Simulation summary

## SnTi2 [P6_3/mmc]
r2SCAN+rVV10 results
width of the spectral range with hyperbolic behavior: 0.00 eV
C*ab: 7
L* colour parameter: 77
a*: -2
b* color value (+ yellow, − blue): 6
minimum plasma energy over polarizations: 1.30 eV

## ordered Ga0.5Al0.5Sb [P-4m2]
G0W0 with the Wannier-Mott model (from r2SCAN) results
lowest direct exciton energy (G0W0+BSE): 1.37 eV

## Mo7Ti [P4/mmm], (113) surface plane
DFT-r2SCAN results
work function: 4.23 eV

## La3OZn [Imma]
DFT-r2SCAN results
phonon-limited resistivity at 300 K along the most conductive direction (r2SCAN, with any spin-orbit correction): 91.68 μΩ·cm

## Cd5HgO6 [C2/m]
DFT-r2SCAN results
calculated electronic band gap: 0.00 eV

## AlCuGeS4 [I-4], (100) surface plane
DFT-r2SCAN results
ionization potential: 6.02 eV

## wurtzite-stannite Cu2ZnGeS4 [Pmn21]
DFT-HSE06 results
calculated direct band gap: 1.76 eV
measured: smallest direct gap 2.38 eV (300 K, electrolyte electroreflectance)

## Ga2O7Si2 [P2_1/c]
DFT-r2SCAN results
maximum directional lattice thermal conductivity at 600 K from the Boltzmann transport equation with r2SCAN: 5.57 W/(m·K)

## Hf5Sc [P-62m]
DFT-r2SCAN results
net magnetic moment μ: 0.00 μB/atom

## CdK4P2 [R-3m], (10-14) surface plane
DFT-r2SCAN results
E_surf: 0.28 J/m²

## Cu2GeS3TeZn [P1]
DFT-HSE06 results
calculated direct band gap: 1.52 eV

## AlGa2N3 [Imm2]
DFT-r2SCAN results
shear modulus of elasticity: 119 GPa
Young's modulus E: 297 GPa

## kagome CoSn
r2SCAN, with independent particles results
k (film, λ = 248 nm): 2.66
film n at 248 nm: 2.24

## cubic zirconium vanadate [Pa-3], gap: HSE06, wavelength: 248, thickness: 500
r2SCAN+U with independent particles and HSE06's gap, where absorption reaches 1 per μm results
remark: by direct transitions alone, 0.11 eV above the indirect gap
optical absorption edge taken at α = 1 μm⁻¹: 4.16 eV

## KLiO2Zn [C2/m]
r2SCAN, Reuss's bound at 300 K results
bulk modulus (Reuss bound) at 300 K calculated with r²SCAN: 60.3 GPa

## NiSbY [F-43m]
perturbation theory (r2SCAN) results
electronic dielectric constant supplied to AMSET: 16.6

## Br3La4Rh2 [R-3m], temperature: 300
Boltzmann equation in r2SCAN+D4 results
r2SCAN+vdW average phonon linewidth-to-frequency ratio at 300 K: 2.0 %
coherence fraction κC/(κP + κC) at 300 K from r2SCAN BTE calculations: 4.68 %

## Si2Se [P21212], (001) surface
r2SCAN+rVV10 results
ionization potential: 4.74 eV

## F7HgNa3 [Cm]
DFT-r2SCAN results
remark: the magnetic order is undecided
net magnetic moment μ: 0.18 μB/atom

## Al4LaY [F-43m], (210) surface plane
DFT-r2SCAN results
E_surf: 1.31 J/m²

## O13Ta2Te4 [Pc]
at 0 K, r2SCAN results
largest component of the clamped Pockels tensor: 21.69 pm/V
maximum ratio of clamped n³r to the dielectric constant in the field direction: 3.53 pm/V
n³r^S in the optimum orientation: 231.8 pm/V

## strontium vanadate chlorapatite (Sr5V3O12Cl)
DFT-r2SCAN results
net magnetic moment μ: 0.00 μB/atom

## AgCuGeHgS4 [I-4], (110) surface plane
DFT-r2SCAN results
E_surf: 0.47 J/m²

## InO3Sc [R-3], carriers: holes, level: amset-hse06, length: 16, thickness: 5, oxide: 1, gates: 2, supply: 0.7, off: -8
DEVSIM, from AMSET on HSE06's bands results
Ion (p-type FET): 258 μA/μm

## BaGa3Sn [I4mm]
r2SCAN+rVV10 results
shear modulus of elasticity: 25 GPa
Young's modulus E: 66 GPa

## La4SSb3 [P2/c]
r2SCAN+rVV10 results
formation energy from the elements: -1.73 eV atom⁻¹

## NbOTi2 [Cmmm]
isotropic Eliashberg theory in r2SCAN results
isotropic Migdal–Eliashberg critical temperature: 0.0 K

## GeSc2Te4 [C2/m]
DFT-HSE06 results
calculated electronic band gap: 0.78 eV

## N5Sc6 [C2/m]
DFT-PBEsol results
intrinsic (phonon-limited) resistivity along the easy transport direction at 300 K: 15.12 μΩ·cm
ρ_max/ρ_min over crystal directions: 1.28
phonon contribution to the electrical resistivity at 77 K (Ziman formula): 0.51 μΩ·cm
phonon-limited temperature coefficient of resistivity α (300 K): 0.519 % per K
Drude transport lifetime τtr at T = 300 K: 29.0 fs
ħω_p (PBEsol): 3.09 eV

## Be2GeP4Si [I-4], temperature: 600, bands: hse06, doping: 21
Boltzmann transport at a constant relaxation time (r2SCAN's bands fitted to HSE06's, with spin-orbit coupling) results
thermoelectric power for 10²¹ electrons/cm³ at 600 K assuming a constant relaxation time: -75 μV/K
inertial (conductivity) effective mass at 10²¹ electrons/cm³ and 600 K: 0.62 m_0
Fermi surface complexity factor at an electron concentration of 10²¹ cm⁻³ and 600 K: 3.1
peak thermoelectric power factor (PF) for electrons at 600 K with a constant relaxation time of 10 fs: 22.9 μW/(cm K²)
doping-optimised n-type power factor along the most favourable axis at 600 K for a 10 fs scattering time: 28.1 μW/(cm K²)
n-type PF_best/PF_worst at 600 K and the optimal doping for the best axis: 1.9

## Cu2NiO5Si [C2/m]
HSE06, on the structure from r2SCAN+U, of the electrons alone, at long wavelengths results
birefringence: 0.087
refractive index (RI): 1.904

## Ti3Mn [Immm]
r2SCAN+rVV10 results
net magnetic moment μ: 0.00 μB/atom